Simulation summary

Mn2Al2PbSi in P4mm; MACE-MPA-0 (machine-learned potential); stiffness matrix element C44 37.05 GPa; Poisson's ratio (Hill) 0.269; longitudinal sound velocity vl (polycrystalline) 4.540 km s⁻¹; aggregate shear-wave velocity VS 2.553 km s⁻¹; elastic Debye temperature θD 332.4 K
Cd2HgZnTe4 in P3m1, P3m1 order with 30% unlike pairs; Stillinger-Weber (force field); stiffness matrix element C44 15.72 GPa; frequency of the highest optical mode at Γ in the computed cell 261.9 cm-1; E_rel (reference: P3m1 ordering, 20% unlike pairs) -0.080 meV atom⁻¹; Poisson's ratio (Hill) 0.321; longitudinal sound velocity vl (polycrystalline) 3.312 km s⁻¹; aggregate shear-wave velocity VS 1.701 km s⁻¹
ScInN2 in P3m1; PET-MAD-S 1.6 (machine-learned potential); stiffness matrix element C44 53.79 GPa; Poisson's ratio (Hill) 0.340; longitudinal sound velocity vl (polycrystalline) 6.131 km s⁻¹; aggregate shear-wave velocity VS 3.017 km s⁻¹; elastic Debye temperature θD 409.2 K
Cs2AuGaI6 in P4/mmm; MACE-MPA-0 (machine-learned potential); stiffness matrix element C44 7.39 GPa; Poisson's ratio (Hill) 0.302; longitudinal sound velocity vl (polycrystalline) 2.322 km s⁻¹; aggregate shear-wave velocity VS 1.237 km s⁻¹; elastic Debye temperature θD 118.8 K
TiWAl6 in P4/mmm; PET-OMAD-S (machine-learned potential); stiffness matrix element C44 91.04 GPa
TiCo3O6 in R3; MACE-MPA-0 (machine-learned potential); stiffness matrix element C44 46.61 GPa; Poisson's ratio (Hill) 0.344; longitudinal sound velocity vl (polycrystalline) 6.413 km s⁻¹; aggregate shear-wave velocity VS 3.130 km s⁻¹; elastic Debye temperature θD 484.9 K
rutile titanium(IV) oxide; PET-OMAD-S (machine-learned potential); stiffness matrix element C44 116.1 GPa; Poisson's ratio (Hill) 0.325; longitudinal sound velocity vl (polycrystalline) 8.820 km s⁻¹; aggregate shear-wave velocity VS 4.496 km s⁻¹; elastic Debye temperature θD 689.0 K; vs experiment: C44 = 125 GPa (rutile, single crystal, 293 K), Poisson's ratio = 0.28 (296 K, purity 99.6%, sample density 4.01 g/cm3), longitudinal speed of sound = 9.21 km/s (rutile, isotropic polycrystalline average), transverse speed of sound = 5.14 km/s (Voigt-Reuss-Hill average of measured elastic constants), Debye temperature = 760 K (rutile)
Ni4GeS8 in F-43m; PET-OMat-S (machine-learned potential); stiffness matrix element C44 28.31 GPa; Poisson's ratio (Hill) 0.357; longitudinal sound velocity vl (polycrystalline) 4.518 km s⁻¹; aggregate shear-wave velocity VS 2.131 km s⁻¹; elastic Debye temperature θD 274.7 K
LiScTe2 in R-3m; PET-OMat-S (machine-learned potential); stiffness matrix element C44 18.37 GPa; Poisson's ratio (Hill) 0.240; longitudinal sound velocity vl (polycrystalline) 3.632 km s⁻¹; aggregate shear-wave velocity VS 2.123 km s⁻¹; elastic Debye temperature θD 236.1 K
Be2TaVP2 in P-6m2; MACE-MPA-0 (machine-learned potential) (remark: doubtful: it relaxed to a cell whose proportions differ from the given one's by over 8%); stiffness matrix element C44 168.2 GPa; Poisson's ratio (Hill) 0.164; longitudinal sound velocity vl (polycrystalline) 6.852 km s⁻¹; aggregate shear-wave velocity VS 4.343 km s⁻¹; elastic Debye temperature θD 644.3 K
Al4Sb3Bi in P-4m2; SevenNet-0+D3(BJ) (machine-learned potential); stiffness matrix element C44 19.64 GPa; Poisson's ratio (Hill) 0.359; longitudinal sound velocity vl (polycrystalline) 3.971 km s⁻¹; aggregate shear-wave velocity VS 1.861 km s⁻¹; elastic Debye temperature θD 201.0 K
Fe2Co2Ni in I4mm; MACE-MPA-0 (machine-learned potential); stiffness matrix element C44 130.7 GPa